Simulation summary

At the SevenNet-l3i5+D3(BJ) (machine-learned potential) level, AuAgF6 [R-3] shows a volume of 15.2 Å³ per atom. At the LDA level, AgSbS16F6 [C2/c] (at 1 GPa) shows a calculated smallest direct gap of 2.013 eV. At the WC level, YVSe4 [I4_1/a] (remark: doubtful: it includes the strain energy of another functional's geometry) shows a formation energy of -0.92 eV per atom. At the GGA-PBEsol level, lead ferrotantalate [P4/mmm] (remark: not the ground state) shows a density of states within about 0.2 eV of the Fermi level of 0.312 states/eV per atom, a spin polarisation near the Fermi level of -46.85 % and a largest spin moment on one atom of 3.256 μB. As measured, Pb2FeTaO6 (alloy, R3m) has an ordered moment of 3.08 μB (for Fe, 10 K, neutron powder diffraction). At the PET-OMat-S (machine-learned potential) level, Mo3Co4Sn2 [P-3m1] (+2.25% shear, axes [1-100] and [0001]) shows an energy relative to the unstrained cell of 0.537 meV/atom and a shear stress of 0.514 GPa. At the EAM (force field) level, TaTiCo3Cu [R3m] (+0.8% [0001] uniaxial strain) shows a volume of 13.1 Å³ per atom. According to HSE06+D3, SnSSe [Pm] has an energy relative to the Pmn21 order of 4.871 meV/atom. According to r2SCAN-L, CaMgCo4 [F-43m] has a calculated band gap of 0.00 eV. At the r²SCAN level, CsMnFeCl6 [P-31c] (remark: not the ground state) shows a formation energy of -1.57 eV per atom. According to DD-RSH-CAM, ULa2O6 [P-3m1] has a calculated band gap of 4.24 eV. At the GGA-PBEsol level, Nb7W6O30 [P3] shows a volume of 13.2 Å³ per atom. At the HSE level, BaAg2ZnPb [Imm2] shows a formation energy of -0.26 eV per atom. At the EAM (force field) level, TiAu [Pm-3m] (fixed WAu cell) (remark: without LO-TO splitting) shows a highest zone-center phonon frequency of 207 cm⁻¹. According to LDA, MoPt5Cu4 [P4/mmm] (+1% biaxial strain in the (001) plane) has a density of states within about 0.2 eV of the Fermi level of 0.792 states/eV per atom. At the r²SCAN level, HgTaNi2 [P4/mmm] shows a volume of 14.9 Å³ per atom. According to OFR2, AsAl3N2P2 [P3m1] has a density of states within about 0.2 eV of the Fermi level of 0.297 states/eV per atom.